DFT results

formula, symmetry, case, functional, remark, average volume per atom [Å^3/atom], observed
F6He2SrTi, Fm-3m, -, r2SCAN+D3(BJ), -, 15.7, -
AgGa4InS3Se4Te, Cm, -, hybrid DFT (HSE06), -, 25.7, -
SiC, Imm2, at 15 GPa, hybrid DFT (HSE06), -, 10.1, SiC (R3m) at ambient pressure: volume 10.35 Å³/atom (diffraction)
Br4KPdRb, Pmmm, pressurized to 6 GPa, DFT (r2SCAN), -, 27.9, -
Ga2AlAsSb2, P3m1, -, hybrid DFT (HSE06), -, 27.1, -
AlGa3N3P, Pm, uniaxially strained by -0.8% along [100], DFT (PBEsol), -, 13.0, -
GaO3Y, R32, -, r2SCAN+D3(BJ)-ATM, -, 12.0, -
AlCsSSe, Ama2, -, hybrid DFT (HSE06), -, 37.1, -
Cu2InGaSe2Te2, C2, +3% biaxial strain in the (001) plane, r2SCAN+rVV10, -, 26.5, -
AlBa2, I4/mmm, -, DFT-LDA, doubtful: it relaxed to a cell whose proportions differ from the given one's by over 8%, 37.9, -
Ba3Sr, Fm-3m, -, DFT (PBEsol), -, 56.4, -
Cd6SeTe5, R3, -, DFT (r2SCAN), -, 34.1, -
BaFeRuO6, P312, -, DFT (r2SCAN), -, 14.2, -
AuZn5, P-62m, -, DFT-LDA, -, 13.7, -
MgO, P4_2/mnm, -, optB88-vdW, -, 12.8, "MgO (Fm-3m): volume 9.35 Å³/atom (300 K, diffraction)"
Al2BGaP4, Pmm2, pressurized to 3 GPa, PBEsol+D3(BJ), -, 17.1, -
Hf6In2Mo3Tl, Cmmm, -, DFT (r2SCAN), -, 20.0, -
B3InP4, Cm, -, DFT (r2SCAN), -, 14.7, -
BiO2Y2, I4/mmm, uniaxially strained by +3% along [100], HISS, -, 20.3, -
AuNiPdSn2, P3m1, ε_biax = +1% in the (10-10) plane, DFT (r2SCAN), -, 18.5, -
In3ScSe6, R3m, -, PET-OMat-S+D3(BJ) (machine-learned potential), -, 24.8, -
CHfNTi, Pmma, -, PET-MAD-S 1.6 (machine-learned potential), -, 11.0, -
MgScNO, P4/mmm, +2.4% uniaxial strain along [001], SCAN, -, 10.7, -
Au3BaSi, I4mm, -, TM, -, 21.9, -
Mg3Hf4Zr2, P-1, at 2 GPa, DFT (r2SCAN), -, 22.3, -
Ag2Al2CuIr, F222, -, vdW-DF-cx, -, 16.1, -
BaSrCuO2Se, I4/mmm, -, HSEsol, -, 18.3, -
Cs2O, P4_2/mnm, -, DFT (PBEsol), -, 34.6, Cs2O (R-3m): volume 33.10 Å³/atom (diffraction)
IrPtW2, Pmmm, -, DFT (r2SCAN), -, 15.1, -
B19 MoPt, -, ε_biax = -1.6% in the (010) plane, DFT (r2SCAN), -, 14.8, -
In3NSb2, I-4m2, -, HSEsol, -, 26.3, -
Be4OTe3, P-43m, -, DFT (r2SCAN), -, 17.7, -